Computed values

Within G0W0 from r2SCAN, BaSb₂O₆ (P-31m, no. 162) (start: r²SCAN) is found to have a minimum over k of Ec(k) − Ev(k) in r2SCAN-based G0W0 of 5.78 eV and a ΔEg (direct minus fundamental, G0W0 from r²SCAN) of 0.13 eV.
When ThB2O5 (C2/c) is measured, the volume is 12.59 Å³/atom (diffraction). ThB2O5 (P3121) was studied in r2SCAN, where its mean atomic volume equals 9.9 Å³/atom.
Within r2SCAN, rocksalt MnN(100) surface (Fm-3m, no. 225) (remark: on (100), O next to Mn, H to Mn and N) is found to have a r2SCAN H₂O* dissociation barrier of 0.53 eV, a kinetic barrier to dissociative adsorption of H₂O gas with the r2SCAN meta-GGA of 0.16 eV and a H₂O dissociation TS energy (r2SCAN) of 0.16 eV.
As measured, PbAl2O4 (P1) has a volume of 14.14 Å³/atom (diffraction). lead aluminum oxide (PbAl₂O₄) (Pna2₁, no. 33) was studied in r2SCAN, where its mean atomic volume equals 15.2 Å³/atom.
Within r2SCAN+U, AuWSbO₆ (C2/c, no. 15) is found to have an enthalpy of formation of -1.51 eV per atom.
yttrium nickel tungsten oxide (YNiWO₆) (Pna2₁, no. 33) was studied in r2SCAN+U, where its bulk modulus B0 equals 167 GPa.
Within r2SCAN, EuCo2P2 (I4/mmm) is found to have a mean atomic volume of 15.4 Å³/atom.
In experiments on Cu3AsS4 (Pmn21), the volume is 18.37 Å³/atom (diffraction). Within r2SCAN, enargite Cu₃AsS₄ is found to have a mean atomic volume of 18.1 Å³/atom.